{"formula": "CaAuZn3", "sg": "Cmcm", "case": "(110) surface, 15.3 Å film", "xc": "DFT-LDA", "density of states within about 0.2 eV of the Fermi level [states/eV per atom]": 0.463}
{"formula": "AuAg4Sn(010) surface", "sg": "#38", "case": "9.2 Å thick film", "xc": "HSE06 hybrid DFT", "density of states within about 0.2 eV of the Fermi level [states/eV per atom]": 0.246}
{"formula": "RbMnP", "sg": "#129", "xc": "DFT-LDA", "density of states within about 0.2 eV of the Fermi level [states/eV per atom]": 0.817, "spin polarisation near the Fermi level [%]": -50.86, "largest spin moment on one atom [μB]": 1.701, "experiment": "ordered moment = 3.87 μB (powder, for Mn, 12.5 K, neutron diffraction)"}
{"formula": "Y4CN(110) surface", "sg": "#74", "case": "10.0 Å thick film", "xc": "r2SCAN meta-GGA", "density of states within about 0.2 eV of the Fermi level [states/eV per atom]": 0.734}
{"formula": "Pd3CuIn2", "sg": "#123", "xc": "r2SCAN+SOC", "density of states within about 0.2 eV of the Fermi level [states/eV per atom]": 0.367}
{"formula": "Mn2Ga2Se5", "sg": "#164", "case": "two-dimensional crystal, number of layers: 1", "xc": "rVV10", "remark": "not the ground state", "density of states within about 0.2 eV of the Fermi level [states/eV per atom]": 0.280, "largest spin moment on one atom [μB]": 4.260}
{"formula": "ordered Ga0.4Al0.6", "sg": "#166", "xc": "r2SCAN meta-GGA", "density of states within about 0.2 eV of the Fermi level [states/eV per atom]": 0.355}
{"formula": "Rh3Pt7(100) surface", "sg": "#12", "case": "13.7 Å thick film", "xc": "SOGGA", "density of states within about 0.2 eV of the Fermi level [states/eV per atom]": 1.907}
{"formula": "V6Ga2C", "sg": "#139", "xc": "r2SCAN+SOC", "density of states within about 0.2 eV of the Fermi level [states/eV per atom]": 0.789}
{"formula": "TiPdNiAu", "sg": "I-4m2", "case": "(100) surface, 5.8 Å film", "xc": "r2SCAN+rVV10", "density of states within about 0.2 eV of the Fermi level [states/eV per atom]": 0.891}
{"formula": "BaNiCu2(11-20) surface", "sg": "#160", "case": "10.4 Å thick film", "xc": "GGA-PBEsol", "density of states within about 0.2 eV of the Fermi level [states/eV per atom]": 0.555}
{"formula": "ScZrAl(110) surface", "sg": "#107", "case": "11.1 Å thick film", "xc": "HSE06 hybrid DFT", "density of states within about 0.2 eV of the Fermi level [states/eV per atom]": 0.712}
{"formula": "Ti2MoCu", "sg": "Fm-3m", "xc": "TM", "density of states within about 0.2 eV of the Fermi level [states/eV per atom]": 0.814, "mean Fermi velocity [10⁵ m/s]": 3.390}
{"formula": "Fe5Si(10-10) surface", "sg": "#164", "case": "10.2 Å thick film", "xc": "r2SCAN meta-GGA", "density of states within about 0.2 eV of the Fermi level [states/eV per atom]": 0.626, "spin polarisation near the Fermi level [%]": -31.87, "largest spin moment on one atom [μB]": 2.852}
{"formula": "Ti4CuGa5(110) surface", "sg": "#83", "case": "13.1 Å thick film", "xc": "HSE06 hybrid DFT", "density of states within about 0.2 eV of the Fermi level [states/eV per atom]": 0.419}
{"formula": "BaPb3(0001) surface", "sg": "#166", "case": "5.7 Å thick film", "xc": "DFT-LDA", "density of states within about 0.2 eV of the Fermi level [states/eV per atom]": 0.493}
{"formula": "OsTlOCl4", "sg": "#12", "case": "two-dimensional crystal, 2-layer", "xc": "r2SCAN meta-GGA", "density of states within about 0.2 eV of the Fermi level [states/eV per atom]": 0.444}
{"formula": "Nb6VPt(100) surface", "sg": "#139", "case": "11.4 Å thick film", "xc": "optB88-vdW", "density of states within about 0.2 eV of the Fermi level [states/eV per atom]": 1.055}
{"formula": "Rh2In2Sn(10-10) surface", "sg": "#164", "case": "7.7 Å thick film", "xc": "HSE06 hybrid DFT", "density of states within about 0.2 eV of the Fermi level [states/eV per atom]": 0.399}
{"formula": "VW2Si6(001) surface", "sg": "#21", "case": "12.9 Å thick film", "xc": "HISS", "density of states within about 0.2 eV of the Fermi level [states/eV per atom]": 0.245}
{"formula": "W4Mo3(001) surface", "sg": "#12", "case": "10.4 Å thick film", "xc": "BEEF-vdW", "density of states within about 0.2 eV of the Fermi level [states/eV per atom]": 0.885}
{"formula": "Y5Sn3(101) surface", "sg": "#140", "case": "10.8 Å thick film", "xc": "r2SCAN meta-GGA", "density of states within about 0.2 eV of the Fermi level [states/eV per atom]": 0.913}
{"formula": "Mg3AgCu2", "sg": "#123", "xc": "DFT-LDA", "density of states within about 0.2 eV of the Fermi level [states/eV per atom]": 0.306}
{"formula": "RuNi2Cu2", "sg": "#166", "xc": "r2SCAN+SOC", "density of states within about 0.2 eV of the Fermi level [states/eV per atom]": 0.809}